First-principles data

Compound; Space group; Case; measured; Theory; Remark; Result
ordered Hg0.5Zn0.5S; P4/mmm, no. 123; -; -; PET-OMAD-S (machine-learned potential); -; lowest optical phonon frequency at Γ (imaginary shown as negative) -65.16 cm⁻¹
zinc germanium dinitride; Pna21, no. 33; in the unit cell of ZnSiN2; ZnGeN2 (Pna21): band gap 3.4 eV (vapor-liquid-solid grown, photoluminescence); rSCAN; -; theoretical minimum direct energy gap 2.675 eV
ordered Sn0.5Ge0.4Si0.1; Cm, no. 8; ε_[010] = +1%, uniaxial; -; r2SCAN meta-GGA; -; theoretical bandgap 0.00 eV
Al3 As2 Sb1; P3m1, no. 156; (11-20)-plane biaxial strain: -1.5%; -; PET-OMat-S+D3(BJ) (machine-learned potential); -; "total energy per atom referenced to zero strain 4.732 meV atom⁻¹; ⟨σ∥⟩ (tension positive) -2.021 GPa"
silver antimony disulfide; R3m, no. 160; -; -; PET-OMat-S (machine-learned potential); -; "single-crystal elastic constant C44 4.08 GPa; polycrystalline Poisson's ratio ν (Hill average) 0.413; isotropic aggregate VP 3.664 km s⁻¹; transverse sound velocity vt of the polycrystalline aggregate 1.407 km s⁻¹; elastic Debye temperature θD 164.3 K"
Ta6NbC7; Immm; -; -; DFT (PBEsol); -; cell volume per atom 10.9 Å³/atom
C1 Hf1 N1 Ti1; P4/mmm, no. 123; (001)-plane biaxial strain: +1%; -; PET-MAD-S 1.6 (machine-learned potential); -; lowest optical phonon frequency at Γ (imaginary shown as negative) 194.9 cm⁻¹
lanthanum dialuminide; Fd-3m, no. 227; in the unit cell of CaAl2; unstrained LaAl2 (Fd-3m): Debye temperature 352 K (calorimetric, low-temperature heat capacity); DFT (PBEsol); -; "polycrystalline Poisson's ratio ν (Hill average) 0.244; isotropic aggregate VP 5.474 km s⁻¹; transverse sound velocity vt of the polycrystalline aggregate 3.187 km s⁻¹; elastic Debye temperature θD 381.9 K"
RuCuAl4; Cmmm; -1% biaxial strain in the (100) plane; -; r2SCAN meta-GGA; -; cell volume per atom 13.7 Å³/atom
Ge1 Se6 Sn2; P-31m, no. 162; (0001)-plane biaxial strain: -1.2%; -; DFT-LDA; -; lowest optical phonon frequency at Γ (imaginary shown as negative) 52.47 cm⁻¹
Ge2SSe; Pmm2; -; -; DFT (PBE); without LO-TO splitting; highest-frequency Γ mode without LO–TO splitting 220 cm⁻¹
Al1 As7 In6; Cm, no. 8; ε_[100] = +1.6%, uniaxial; -; DFT (PBEsol); -; "total energy per atom referenced to zero strain 1.199 meV atom⁻¹; tension-positive uniaxial stress 0.888 GPa"
KTiSe2; R3m; -; -; DFT (PBEsol); -; enthalpy of formation -1.20 eV atom⁻¹
Al1 In2 O6 Sc1; Cm, no. 8; (010)-plane biaxial strain: -2%; -; DFT-LDA; -; electron effective mass 0.33 mₑ
β-Hg2MoO4; P21/c; +0.8% uniaxial strain along [001]; -; PET-OMat-S+D3(BJ) (machine-learned potential); -; cell volume per atom 18.2 Å³/atom
Ba4 Cr2 O7; Cmce, no. 64; -; -; r2SCAN meta-GGA; -; largest atomic spin magnetic moment 2.800 μB
As4 Cd2 Sb1 Ta1; Pmm2, no. 25; -; -; r2SCAN meta-GGA; -; lowest optical phonon frequency at Γ (imaginary shown as negative) 30.43 cm⁻¹
diindium monoxide; Pn-3m, no. 224; -; -; r2SCAN meta-GGA; -; "density of states within about 0.2 eV of the Fermi energy 0.411 states/eV per atom; single-crystal elastic constant C11 86.77 GPa; single-crystal elastic constant C12 49.39 GPa; single-crystal elastic constant C44 -6.02 GPa"
scandium orthoaluminate; R3c, no. 161; -; -; HSE06 hybrid DFT; -; theoretical minimum direct energy gap 6.870 eV
ordered W0.25Mo0.75Se0.5Te1.5; P3m1, no. 156; ε_[1-100] = -3%, uniaxial; -; rev-vdW-DF2; -; theoretical bandgap 0.61 eV
O1 S3 Zn4; P3m1, no. 156; (0001)-plane biaxial strain: +1%; -; DFT (PBEsol); -; strain along the (0001) plane normal -0.741 %
ordered Sn0.5Ge0.5Sb2Te4; Cm, no. 8; (100)-plane biaxial strain: -1.5%; -; PET-OMAD-S+D3(BJ) (machine-learned potential); -; cell volume per atom 28.6 Å³/atom
Hf2Nb3C2N3; C2/m; -; -; DFT (PBEsol); -; enthalpy of formation -1.26 eV atom⁻¹
Sr2LaNbO6; P4/mmm; -; -; DFT (PBEsol); doubtful: it includes the strain energy of another functional's geometry; enthalpy of formation -2.73 eV atom⁻¹